| compound | symmetry | case | theory | remark | result | measured |
|---|---|---|---|---|---|---|
| SnGe7 | Cm, no. 8 | - | PBE | - | electronic DOS in a window of about ±0.2 eV centered on the Fermi energy 0.042 states/eV per atom | - |
| SnCo3Nb3GeSi2 | Pm, no. 6 | uniaxial strain ε = +1% along [100] | rev-vdW-DF2 | doubtful: the cells may differ in a second way, such as a distortion that only some of them made, so their differences needn't come from the stated change | electronic DOS in a window of about ±0.2 eV centered on the Fermi energy 0.899 states/eV per atom | - |
| Zn3Sb2 (trizinc diantimonide) | Pn-3m, no. 224 | external pressure of 4 GPa | PBEsol | - | electronic DOS in a window of about ±0.2 eV centered on the Fermi energy 0.194 states/eV per atom | - |
| MoW | Cmme, no. 67 | ε_biax = -0.8% in the (001) plane | r2SCAN | - | electronic DOS in a window of about ±0.2 eV centered on the Fermi energy 0.490 states/eV per atom; mean in-plane stress σ∥ (positive = tensile) -4.037 GPa | - |
| Pt | Fm-3m | - | PBEsol | - | electronic DOS in a window of about ±0.2 eV centered on the Fermi energy 1.780 states/eV per atom; avg. Fermi velocity vF 4.393 10⁵ m/s; modulus of rigidity (Hill average) 66.73 GPa; Hill-averaged Young's modulus 186.0 GPa; elastic tensor component C11 362.4 GPa; elastic tensor component C12 257.8 GPa | shear modulus 61 GPa (fcc, commercial purity), Young's modulus 170 GPa (polycrystal, wire), C11 347 GPa (fcc), C12 251 GPa (cubic, single crystal, 298 K) |
| CuCaSe2 | P4/mmm, no. 123 | - | PBE | doubtful | electronic DOS in a window of about ±0.2 eV centered on the Fermi energy 0.309 states/eV per atom; avg. Fermi velocity vF 6.867 10⁵ m/s | - |
| CaBaSb4 | Pm, no. 6 | ε_biax = +0.8% in the (001) plane | r2SCAN | doubtful | electronic DOS in a window of about ±0.2 eV centered on the Fermi energy 0.158 states/eV per atom | - |
| Hf2Zr3N5 | R-3m | +3% biaxial strain in the (0001) plane | PBE | - | electronic DOS in a window of about ±0.2 eV centered on the Fermi energy 0.331 states/eV per atom; strain energy per atom 28.01 meV per atom; mean in-plane stress σ∥ (positive = tensile) 12.59 GPa | - |
| Sc3BPb | Pm-3m | - | PBE | - | electronic DOS in a window of about ±0.2 eV centered on the Fermi energy 0.272 states/eV per atom | - |
| TiCa3CAs2 | P-6m2, no. 187 | - | r2SCAN | - | electronic DOS in a window of about ±0.2 eV centered on the Fermi energy 0.965 states/eV per atom | - |
| InAu3 | Fm-3m, no. 225 | - | LDA | - | electronic DOS in a window of about ±0.2 eV centered on the Fermi energy 0.296 states/eV per atom; avg. Fermi velocity vF 13.01 10⁵ m/s | - |
| Fe6GaAs | P-6m2 | spins alternating (0001) planes | PBE | - | electronic DOS in a window of about ±0.2 eV centered on the Fermi energy 1.030 states/eV per atom; electron spin polarization in an energy window around EF 3.96 %; highest spin magnetic moment among all atomic sites 2.023 μ_B; energy relative to the ferromagnetically initialized state 127.9 meV per Fe atom | - |
| FePt | Pm-3m, no. 221 | - | LDA | not the ground state | electronic DOS in a window of about ±0.2 eV centered on the Fermi energy 1.477 states/eV per atom; avg. Fermi velocity vF 2.999 10⁵ m/s; electron spin polarization in an energy window around EF -80.19 %; highest spin magnetic moment among all atomic sites 2.853 μ_B | FePt (P4/mmm): ordered moment 2.8 μB (for Fe) |
| inverse perovskite AlSc3C | - | - | PBE | doubtful | electronic DOS in a window of about ±0.2 eV centered on the Fermi energy 0.198 states/eV per atom | - |
| Al2Mo | I4/mmm, no. 139 | - | PBEsol | - | electronic DOS in a window of about ±0.2 eV centered on the Fermi energy 0.930 states/eV per atom; avg. Fermi velocity vF 3.029 10⁵ m/s | - |
| Bi2Mg2Eu | P-3m1, no. 164 | ε_biax = +0.8% in the (0001) plane | r2SCAN | - | electronic DOS in a window of about ±0.2 eV centered on the Fermi energy 0.507 states/eV per atom; electron spin polarization in an energy window around EF 99.48 %; highest spin magnetic moment among all atomic sites 6.592 μ_B | - |
| Zr2RuN3 | P-3m1, no. 164 | - | PBE | - | electronic DOS in a window of about ±0.2 eV centered on the Fermi energy 0.346 states/eV per atom | - |
| Sn2NiAg5 | Pmm2, no. 25 | uniaxial strain ε = +2.4% along [001] | RPBE | - | electronic DOS in a window of about ±0.2 eV centered on the Fermi energy 0.393 states/eV per atom; uniaxial stress σ (positive in tension) 1.171 GPa | - |
| W2Nb | Fmmm, no. 69 | - | PBE | - | electronic DOS in a window of about ±0.2 eV centered on the Fermi energy 0.459 states/eV per atom; avg. Fermi velocity vF 7.760 10⁵ m/s; modulus of rigidity (Hill average) 109.6 GPa; Hill-averaged Young's modulus 287.8 GPa; Voigt-Reuss-Hill Poisson ratio ν_VRH 0.313; longitudinal wave speed cL in a polycrystal 5.133 km/s | - |
| TiMo2S5Se | P3m1, no. 156 | - | rVV10 | - | electronic DOS in a window of about ±0.2 eV centered on the Fermi energy 0.206 states/eV per atom | - |
| CuNi | P-6m2, no. 187 | - | r2SCAN | doubtful | electronic DOS in a window of about ±0.2 eV centered on the Fermi energy 0.785 states/eV per atom | - |
| V2Nb2CN3 | Imm2, no. 44 | under uniaxial strain of +3% in the [001] direction, other dimensions fixed | r2SCAN | - | electronic DOS in a window of about ±0.2 eV centered on the Fermi energy 0.509 states/eV per atom; strain energy per atom 14.56 meV per atom; uniaxial stress σ (positive in tension) 15.36 GPa | - |
| CeCu2Ge2 | I4/mmm | - | r2SCAN | doubtful | electronic DOS in a window of about ±0.2 eV centered on the Fermi energy 0.977 states/eV per atom; electron spin polarization in an energy window around EF 74.30 % | - |
| SnGe2 | I4/mmm | - | LDA | - | electronic DOS in a window of about ±0.2 eV centered on the Fermi energy 0.498 states/eV per atom; avg. Fermi velocity vF 12.43 10⁵ m/s; relative energy E_rel (reference: P3m1 structure) 227.8 meV per atom | - |
| BiSn2ScO6 | Amm2, no. 38 | - | PBEsol | - | electronic DOS in a window of about ±0.2 eV centered on the Fermi energy 0.418 states/eV per atom | - |
| TaSe2 (tantalum diselenide) | - | isolated sheet, uniaxial strain of +1.5% parallel to the shortest primitive vector | PBEsol | - | electronic DOS in a window of about ±0.2 eV centered on the Fermi energy 0.785 states/eV per atom; strain energy per atom 1.981 meV per atom; in-plane uniaxial stress (+ tensile, − compressive) 1.300 N/m | - |
| Ni2WTiSi4 | P2/m, no. 10 | external pressure of 4 GPa | r2SCAN | - | electronic DOS in a window of about ±0.2 eV centered on the Fermi energy 0.431 states/eV per atom | - |
| NiCoPtSi6 | P3m1, no. 156 | external pressure of 4.5 GPa | PBEsol | - | electronic DOS in a window of about ±0.2 eV centered on the Fermi energy 0.171 states/eV per atom | - |
| CoCrTe2 | P-3m1, no. 164 | - | AM05 | - | electronic DOS in a window of about ±0.2 eV centered on the Fermi energy 0.791 states/eV per atom; avg. Fermi velocity vF 2.804 10⁵ m/s; electron spin polarization in an energy window around EF -13.85 %; highest spin magnetic moment among all atomic sites 3.053 μ_B | - |
| monoclinic CoGe | C2/m | +0.8% biaxial strain in the (001) plane | PBE | - | electronic DOS in a window of about ±0.2 eV centered on the Fermi energy 0.548 states/eV per atom | - |
| NiSi (nickel monosilicide) | Pmmn, no. 59 | ε_biax = +2.4% in the (010) plane | LDA | - | electronic DOS in a window of about ±0.2 eV centered on the Fermi energy 0.291 states/eV per atom; avg. Fermi velocity vF 5.849 10⁵ m/s; strain energy per atom 9.068 meV per atom; mean in-plane stress σ∥ (positive = tensile) 5.067 GPa | - |
| Nb2TaN3 | Cm, no. 8 | ε_biax = -2.4% in the (001) plane | r2SCAN | - | electronic DOS in a window of about ±0.2 eV centered on the Fermi energy 0.059 states/eV per atom; strain energy per atom 30.37 meV per atom; mean in-plane stress σ∥ (positive = tensile) -19.20 GPa | - |